Computed values

| crystal | space group | system | functional | remark | result | observed |
|---|---|---|---|---|---|---|
| MgZrTiO$_5$ | Cmc2$_1$, #36 | at 4 GPa | PBEsol | - | average volume per atom 12.0 A^3/atom | - |
| BiSBr (bismuth thiobromide) | P3m1, #156 | - | LDA | without LO-TO splitting | maximum zone-center phonon frequency (no LO-TO splitting) 262 cm-1 | BiSBr (Pnma): highest zone-centre phonon = 286.7 cm⁻¹ (Raman spectroscopy) |
| CuInSn | Ima2, #46 | - | PET-OMat-S (machine-learned potential) | without LO-TO splitting | maximum zone-center phonon frequency (no LO-TO splitting) 147 cm-1 | - |
| Y$_6$Co$_4$NiPd | I4/mmm, #139 | - | HISS | - | density of states within about 0.4 eV of the Fermi energy 0.444 states/eV per atom; degree of spin polarisation around E$_F$ 16.40 %; largest atomic spin magnetic moment 1.617 μ_B; enthalpy of mixing ΔH$_{mix}$ from the P4/mmm end members Y$_3$Co$_2$Ni and Y$_3$Co$_2$Pd 6.383 meV atom⁻¹ | - |